Simulation summary

When CaO [P4₂/mnm] is calculated with DD-RSH-CAM+SOC, the calculated band gap Eg is 6.41 eV. Experiment gives CaO (Fm-3m) a band gap of 6.9 eV (direct, from optical data). When B7NP6 [I-4m2] (-1.2% uniaxial strain along [001]) is calculated with AM05, the calculated band gap Eg is 0.43 eV. When Nb2BC [Amm2] (on the lattice of V2BC) is calculated with HSE06, the calculated band gap Eg is 0.00 eV. We ran r2SCAN on GeNi₂ [P6₃/mmc] (ε_biax = +1% in the (0001) plane) and found that its calculated band gap Eg is 0.00 eV. When Al₈Ta₃Y [R3m] is calculated with HSE06, the calculated band gap Eg is 0.00 eV. When AgF₂K [P6₃/mmc] (ε_biax = -1.5% in the (112̄0) plane) is calculated with v2-sregTM, the calculated band gap Eg is 1.63 eV. When Cd₂CsMg₂P₃ [P4mm] (same cell size and shape as CsMg₂Cd₂As₃) is calculated with HSE06, the calculated band gap Eg is 1.79 eV. We ran DD-RSH-CAM+SOC on Tl2CdZnF6 [P4/mmm] (-1.2% biaxial strain in the (001) plane) and found that its calculated band gap Eg is 6.44 eV. We ran DSH on Mg3ZnO4 [P-6m2] (+1.5% biaxial strain in the (0001) plane) and found that its calculated band gap Eg is 5.66 eV. We ran mTASK on rocksalt MgSe and found that its calculated band gap Eg is 4.36 eV. In the lab, MgSe (zincblende, F-43m) shows a band gap of 4.0 eV. We ran HSE06 on LaPSrTe [R3m] and found that its calculated band gap Eg is 1.44 eV. We ran HSE06 on S₄Te₂Ti₃ [P3̄m1] and found that its calculated band gap Eg is 0.00 eV. We ran PBE0-1/3 on Ba₂O₄Pt [Cmmm] and found that its calculated band gap Eg is 3.55 eV. We ran HSE06 on CaLaYZn [I4/mmm] and found that its calculated band gap Eg is 0.00 eV. When Pt [I4/mmm] is calculated with HISS, the calculated band gap Eg is 0.00 eV. As measured, Pt (Fm-3m) has a band gap of 0 eV (a metal, no gap). When GeSi5C6 [C222] is calculated with HSE06, the calculated band gap Eg is 2.33 eV. When MoNNb [P4/nmm] (ε_biax = +1% in the (001) plane) is calculated with HSE06, the calculated band gap Eg is 0.00 eV. When AlGa4N5 [I4/m] is calculated with rev-vdW-DF2, the calculated band gap Eg is 0.93 eV. When Al0.2Ga0.8N (alloy, P63mc) is measured, the band gap is 3.81 eV (film, photoluminescence peak). When CdAu2Sn [Fm-3m] is calculated with WC, the calculated band gap Eg is 0.00 eV. We ran PBEsol+DMFT on GeNiTi [P6̄2m] and found that its calculated band gap Eg is 0.00 eV. We ran rVV10 on ordered WSe₀.₅STe₀.₅ [Cm] (uniaxially strained by +0.5% along [001]) and found that its calculated band gap Eg is 0.43 eV. When AuPdY₂ [Fm3̄m] (same cell size and shape as Y₂RhPd) is calculated with optB88-vdW, the calculated band gap Eg is 0.00 eV. When IrSb₃ [Im3̄] is calculated with r2SCAN, the calculated band gap Eg is 0.36 eV. When Br₂ILi [P6₃/mmc] (uniaxially strained by -2% along [11̄00]) is calculated with HSE06, the calculated band gap Eg is 1.67 eV. When GeInP [Cm] is calculated with HSE06, the calculated band gap Eg is 0.00 eV. We ran PBEsol+SOC on Mn5SbAs4 [Immm] and found that its calculated band gap Eg is 0.00 eV. When AgCl₆Ta [R3̄] (under an applied pressure of 1.5 GPa) is calculated with HSE06, the calculated band gap Eg is 3.18 eV. When ordered Mg₀.₈Hg₀.₂S₀.₄Se₀.₆ [R3m] (sheared by +2.4% between the [112̄0] and [0001] axes) is calculated with M06-SX, the calculated band gap Eg is 1.90 eV. When CuAu-ordered Al₀.₅Ga₀.₅N [P4̄m2] (1/1 SL) is calculated with GW (G0W0@HSE06), the calculated band gap Eg is 4.90 eV. When AsCNaO [R3̄] is calculated with HISS+SOC, the calculated band gap Eg is 2.84 eV. When IrPTi [F4̄3m] (under an applied pressure of 2 GPa) is calculated with rSCAN, the calculated band gap Eg is 1.14 eV. When Hf2InN [P63/mmc] (+1% biaxial strain in the (11-20) plane) is calculated with r2SCAN, the calculated band gap Eg is 0.00 eV.